DFT results

vdW-DF-cx run on bismoclite (bismuth oxychloride) finished: theoretical VBM–CBM gap = 2.53 eV; vs observed: band gap = 3.22 eV
PBEsol run on monoclinic gallium(III) sulfide(010) surface, 9.8 Å thick film (remark: doubtful: it includes the strain energy of another functional's geometry) finished: surface energy σ = 0.50 J/m²
PBEsol run on Hf4CN3 (R-3m), B substituting for N (site 1 of 2), 8.33% B finished: a-axis lattice constant = 3.212 Å, c lattice constant = 31.41 Å, average of the 6 shortest interatomic distances from the doping site = 2.285 Å, relative change in mean atomic volume = 1.202 %
PET-OMat-S+D3(BJ) (machine-learned potential) run on ordered Ga₀.₅Al₀.₅P (R3m) finished: V/N = 20.2 Å³/atom
PBEsol run on ordered Mg₀.₅Zn₀.₅SiO₃ (R3), neutral silicon-on-magnesium antisite defect, 40-atom host supercell finished: average outward movement of the atoms coordinating the defect site = 0.078 Å, greatest distance moved by any host atom = 0.213 Å
HSE03 run on ordered In₀.₈Al₀.₂P₀.₆As₀.₄ (R3m), carbon substitutional on phosphorus (next to 3 Al and 1 In), 16.7% C-doped (remark: doubtful: the moment doesn't fit the electron count, so bands are partly filled on this k-mesh) finished: theoretical HOMO-LUMO gap = 0.000 eV, net spin magnetization integrated over the cell = 0.556 Bohr magnetons, maximum atom-resolved spin moment = 0.341 Bohr magnetons
PBE run on Zr₃ScInGa intermetallic (P3m1) finished: density of electronic states g(E) within roughly 0.4 eV on either side of the Fermi level = 1.101 states/eV per atom, mixing enthalpy with respect to P6̄m2 Sc₄InGa and P6̄m2 Zr₄InGa = 35.37 meV per atom
r2SCAN+rVV10 run on BiSbTe3 (R3m) (remark: doubtful: it includes the strain energy of another functional's geometry) finished: ΔHf = -0.19 eV atom⁻¹
SevenNet-l3i5 (machine-learned potential) run on ordered Ba₀.₂₅Sr₀.₇₅F₂ (Pm3̄m), neutral hydrogen interstitial, relative to the pure elements, supercell of 24 atoms finished: defect formation energy = 2.40 eV
PBE run on monoclinic InGaO3 (C2/m) finished: V/N = 12.1 Å³/atom; vs observed: InGaO3 (P63/mmc): volume = 11.42 Å³/atom (diffraction)
r2SCAN run on ordered Mg₀.₅Zn₀.₅O (R3m), nickel substitutional on zinc, 1-in-7 replacement finished: theoretical HOMO-LUMO gap = 1.228 eV
r2SCAN run on AlH3 (R-3c), (11-20) surface, 8.8 Å film finished: IP = 6.87 eV
r2SCAN+D4 run on ordered In₀.₅Al₀.₅N(112̄0) surface (R3̄m), 4.6 Å thick film finished: surface energy σ = 2.54 J/m²
RPBE run on ordered Hf₀.₂₅Zr₀.₇₅O₂ (I4̄2m), tantalum substitutional on zirconium (site 1 of 2), 1-in-12 replacement (remark: doubtful: it includes the strain energy of another functional's geometry) finished: substitutional energy = 3.36 eV
PBEsol run on HfSnO4 (Cmmm), (010) surface, 6.8 Å film finished: IP = 7.59 eV
PBE+D3(BJ) run on ordered Sn₀.₅Ge₀.₅S₂ (P2/m), freestanding sheet, layer number N = 1 finished: theoretical minimum direct band gap = 1.149 eV